First-principles data

We ran GGA-PBEsol on Ga4Al3PAs6 (space group R3m) (at 3 GPa) and found that its average volume per atom is 22 Å³/atom. We ran GGA-PBE on ordered Mg0.5Cd0.5S0.5Te0.5 (space group P3m1, trigonal) ((0001) plane strained biaxially by +2%) and found that its average volume per atom is 30 Å³/atom. We ran r2SCAN meta-GGA on MgSb2O6 (space group Cmmm) and found that its energy relative to the ordered P42/mnm structure is 75.59 meV atom⁻¹. We ran MACE-MPA-0 (machine-learned potential) on TaCrN2 (space group P-6m2) (at 6 GPa) and found that its average volume per atom is 10 Å³/atom. When Al6CuNi4Pt (space group Pm, monoclinic) is calculated with GGA-PBE, the formation energy is -0.6 eV/atom. We ran GGA-PBE on merenskyite (palladium ditelluride) ((0001) plane strained biaxially by -3%) and found that its average volume per atom is 25 Å³/atom. Experimentally, unstrained PdTe2 (P-3m1) has a volume of 23.90 Å³/atom (113 K, diffraction). We ran PET-MAD-S 1.6 (machine-learned potential) on C3Mo2SiZr2 (space group P6_3mc, hexagonal) (-0.75% [1-100] uniaxial strain) and found that its average volume per atom is 13 Å³/atom. When BiO6Sc2Ti (space group R3, rhombohedral) is calculated with SevenNet-0 (machine-learned potential), the Voigt–Reuss–Hill shear modulus is 46.29 GPa, the Young's modulus (Voigt–Reuss–Hill average) is 124.2 GPa, the second-order elastic constant C11 is 216.6 GPa, the second-order elastic constant C12 is 120.8 GPa, the second-order elastic constant C13 is 96.04 GPa and the second-order elastic constant C33 is 151.9 GPa. We ran DFT-LDA on HfPtSe6Sn (space group P3m1, trigonal) (+2% [1-100] uniaxial strain) and found that its average volume per atom is 23 Å³/atom. When Al2C4Hf3Ta3 (space group P3m1, trigonal) is calculated with rVV10 (remark: doubtful: it includes the strain energy of another functional's geometry), the formation energy is -0.6 eV/atom. We ran GGA-PBEsol on AlGa2P3 (space group P3m1, trigonal) ((0001) plane strained biaxially by +2%) and found that its strain along the (0001) plane normal is -0.934 %. When As2In7N2P3 (space group Imm2, orthorhombic) is calculated with PET-OMat-S (machine-learned potential), the Debye characteristic temperature from elastic data is 279.8 K.